compound & symmetry & system & method & remark & result & measured \\
\hline
GaScN2 & P3m1 & - & vdW-DF-cx & - & average volume per atom 12.9 A^3/atom & - \\
cubic Ba$_2$InVO$_6$ & #225 & - & DFT-PBEsol & - & electron band mass 2.03 mₑ & - \\
cubic Ni$_2$AgSi & #225 & - & DFT (LDA) & - & average volume per atom 11.9 A^3/atom & - \\
cubic boron monoarsenide & - & at 7.5 GPa & DFT-PBE & - & electron band mass 0.29 mₑ & - \\
tetragonal B$_2$NAs & #115 & at 6 GPa & DFT-r2SCAN & - & a-axis length 2.962 angstrom; unit-cell parameter c 4.245 angstrom; mass density 4.929 g/cm^3; average nearest-neighbor distance 1.766 angstrom; minimum distance from N to its nearest neighbors 1.701 angstrom; largest N–ligand distance in the first coordination shell 1.701 angstrom & - \\
zinc-blende gallium monophosphide & #216 & - & DFT (LDA) & - & theoretical lowest direct bandgap 1.668 eV & smallest direct gap 2.88 eV (0 K, optical absorption) \\
6H-carborundum & #186 & - & DFT (LDA) & - & theoretical band-gap energy 1.97 eV & band gap 2.9 eV (6H, 300 K, indirect) \\
BGaP2 & P-4m2 & - & DFT (LDA) & - & incompressibility 124 GPa & - \\
NaCl-type calcium monosulfide & - & +1.6% biaxial strain in the (111) plane, other dimensions held & DFT-PBEsol & - & strain-induced change in total energy 4.986 meV/atom; avg. in-plane stress (+ = tension) 2.185 GPa & - \\
trigonal SrMg$_2$As$_2$ & #164 & - & DFT-PBEsol & - & mass density 3.860 g/cm^3; average nearest-neighbor distance 2.770 angstrom; a-axis length 4.399 angstrom; unit-cell parameter c 7.341 angstrom; mean distance d$_{avg}$ of the 4 nearest atoms from the As site 2.681 angstrom & - \\
zinc-blende ZnSe & F-43m & - & DFT-PBEsol & without LO-TO splitting & ω$_{max}$(Γ) 210 cm^-1 & highest zone-centre phonon 205 cm⁻¹ (zinc blende, powder, 300 K, Raman scattering) \\
trigonal In$_3$STe$_2$ & #164 & on the lattice of Pb3STe2 & DFT-PBEsol & - & average nearest-neighbor distance 3.029 angstrom; mean distance d$_{avg}$ of the 6 nearest atoms from the In site 3.136 angstrom & - \\
InAl2P2As & I-4m2 & - & DFT (LDA) & - & average volume per atom 22.2 A^3/atom & - \\
ScMg & Pm-3m & on the lattice of ScAg & DFT-PBEsol & - & density of states within about 0.2 eV of the Fermi energy 1.150 states/eV per atom; average band velocity magnitude at E$_F$ 3.029 10⁵ m/s; Voigt–Reuss–Hill shear modulus 36.61 GPa; polycrystalline Young's modulus (Hill) 96.24 GPa; elastic stiffness constant C$_{11}$ 104.1 GPa; elastic stiffness constant C$_{12}$ 77.49 GPa & - \\
cubic RhCuAl$_2$ & #225 & - & DFT-PBEsol & - & elastic stiffness constant C$_{44}$ 104.8 GPa; Drude ħω_p (rms average over x, y and z) 7.324 eV; mean ρ$_0$ × λ over crystal directions 8.156 10⁻¹⁶ Ω m²; Poisson's ratio (Hill) 0.355 & - \\
L12 PdCu$_3$ & #221 & +1.6% biaxial strain in the (001) plane, other dimensions held & optB86b-vdW & - & density of states within about 0.2 eV of the Fermi energy 0.382 states/eV per atom; strain-induced change in total energy 6.116 meV/atom; avg. in-plane stress (+ = tension) 4.965 GPa & - \\